{"formula": "BaTiAs2O8", "sg": "P-3", "case": "Ge substituting for As, 1 in 6", "xc": "DFT (r2SCAN)", "unit-cell edge length a [Å]": 5.146, "cell parameter along the c axis [Å]": 7.506, "⟨d⟩ from the doped site to its 4 NNs [Å]": 1.747, "atomic volume change ΔΩ/Ω0 [%]": -0.288}
{"formula": "triclinic CsP2H3O6", "sg": "P-1", "case": "sulfur substituting for phosphorus (SP) (site 2 of 2), 1 in every 4 substituted", "xc": "DFT (PBEsol)", "unit-cell edge length a [Å]": 7.588, "b [Å]": 7.820, "cell parameter along the c axis [Å]": 7.795, "⟨d⟩ from the doped site to its 3 NNs [Å]": 1.488, "atomic volume change ΔΩ/Ω0 [%]": 1.221}
{"formula": "tetragonal Hf4NbN4", "sg": "I4/m", "xc": "DFT (r2SCAN)", "unit-cell edge length a [Å]": 7.050, "cell parameter along the c axis [Å]": 4.551}
{"formula": "monoclinic CsNbP2O8", "sg": "C2/m", "case": "bromine substituting for oxygen (BrO) (site 3 of 3), 1 in every 24 substituted", "xc": "hybrid DFT (HSE06)", "unit-cell edge length a [Å]": 8.843, "b [Å]": 5.335, "cell parameter along the c axis [Å]": 9.291, "average distance from the dopant atom to the nearest neighboring atom [Å]": 2.265, "atomic volume change ΔΩ/Ω0 [%]": 4.644}
{"formula": "Rb2LiCrBr6", "sg": "P-3m1", "case": "Ba substituting for Rb, 1 in 6", "xc": "DFT (r2SCAN)", "unit-cell edge length a [Å]": 7.370, "cell parameter along the c axis [Å]": 6.384, "⟨d⟩ from the doped site to its 9 NNs [Å]": 3.499, "atomic volume change ΔΩ/Ω0 [%]": -1.077}
{"formula": "tetragonal Cu2GaAlTe4", "sg": "I-4", "case": "germanium substituting for gallium (GeGa), 1 in every 4 substituted", "xc": "DFT (r2SCAN)", "unit-cell edge length a [Å]": 6.057, "cell parameter along the c axis [Å]": 12.04, "⟨d⟩ from the doped site to its 4 NNs [Å]": 2.760, "atomic volume change ΔΩ/Ω0 [%]": 0.858}
{"formula": "tetragonal YInV2O8", "sg": "I-4m2", "case": "niobium substituting for vanadium (Nb_V) (site 2 of 2), 1 in every 6 substituted", "xc": "DFT (r2SCAN)", "unit-cell edge length a [Å]": 7.019, "cell parameter along the c axis [Å]": 6.332, "⟨d⟩ from the doped site to its 4 NNs [Å]": 1.828, "atomic volume change ΔΩ/Ω0 [%]": 1.815}
{"formula": "orthorhombic Ti3ZnN", "sg": "Cmcm", "case": "copper substituting for zinc (CuZn), 16.7% Cu-doped", "xc": "DFT (r2SCAN)", "unit-cell edge length a [Å]": 3.059, "b [Å]": 10.62, "cell parameter along the c axis [Å]": 8.268, "⟨d⟩ from the doped site to its 8 NNs [Å]": 2.667, "atomic volume change ΔΩ/Ω0 [%]": -0.525}
{"formula": "B3 beryllium telluride", "xc": "DFT (r2SCAN)", "unit-cell edge length a [Å]": 5.663, "crystal density [g cm⁻³]": 4.997, "mean NN distance [Å]": 2.452, "average nearest-neighbor distance around Be (CN = 4) [Å]": 2.452, "measured": "a = 5.627 Å (zincblende), density = 5.09 g/cm³ (zincblende, calculated (X-ray) density)"}
{"formula": "ZnS", "sg": "P3m1", "case": "Fe substituting for Zn (site 1 of 8), 1 in 24", "xc": "DFT (r2SCAN)", "unit-cell edge length a [Å]": 3.808, "cell parameter along the c axis [Å]": 24.94, "⟨d⟩ from the doped site to its 4 NNs [Å]": 2.328, "atomic volume change ΔΩ/Ω0 [%]": 0.033}
{"formula": "Mg3RhAg2", "case": "(101) surface slab, ~9 Å thick, indexed on the ordered crystal's axes", "xc": "DFT (PBEsol)", "unit-cell edge length a [Å]": 3.154, "b [Å]": 10.52, "mean NN distance [Å]": 2.714, "thickness between the outermost atoms [Å]": 8.184}
{"formula": "tetragonal Ti2Pt9Ge", "sg": "P4/mmm", "case": "gold substituting for platinum (AuPt) (site 1 of 4), 1 in every 18 substituted", "xc": "DFT (r2SCAN)", "unit-cell edge length a [Å]": 3.936, "cell parameter along the c axis [Å]": 11.81, "⟨d⟩ from the doped site to its 12 NNs [Å]": 2.823, "atomic volume change ΔΩ/Ω0 [%]": 0.737}
{"formula": "Sc2Mo2C3", "sg": "C2/m", "xc": "DFT (r2SCAN)", "unit-cell edge length a [Å]": 10.98, "b [Å]": 3.202, "cell parameter along the c axis [Å]": 5.478, "crystal density [g cm⁻³]": 5.768, "mean NN distance [Å]": 2.125, "β (conventional cell) [deg]": 108.2}
{"formula": "LiLa2O3H", "sg": "Immm", "case": "Zr substituting for La, 25% Zr", "xc": "DFT (r2SCAN)", "unit-cell edge length a [Å]": 3.545, "b [Å]": 3.779, "cell parameter along the c axis [Å]": 12.72, "⟨d⟩ from the doped site to its 9 NNs [Å]": 2.463, "atomic volume change ΔΩ/Ω0 [%]": -1.873}
{"formula": "cubic VPd3", "sg": "Pm-3m", "case": "lutetium substituting for vanadium (Lu_V), 1 in every 8 substituted", "xc": "DFT (PBEsol)", "unit-cell edge length a [Å]": 3.859, "⟨d⟩ from the doped site to its 12 NNs [Å]": 2.802, "atomic volume change ΔΩ/Ω0 [%]": 1.728}
{"formula": "monoclinic In5GaN6", "sg": "P2", "case": "tin substituting for indium (SnIn) (site 2 of 3), 1 in every 10 substituted", "xc": "DFT (r2SCAN)", "unit-cell edge length a [Å]": 4.915, "b [Å]": 4.914, "cell parameter along the c axis [Å]": 7.829, "⟨d⟩ from the doped site to its 4 NNs [Å]": 2.119, "atomic volume change ΔΩ/Ω0 [%]": 0.626}